How well do first-principles methods describe YSnF7 (P21)?

Volume: calculated: r²SCAN 14.93 Å³/atom; r²SCAN0 14.77 Å³/atom; rev-vdW-DF2 14.9 Å³/atom; r²SCAN+rVV10 14.42 Å³/atom | lab: 14.43 Å³/atom (293 K, diffraction)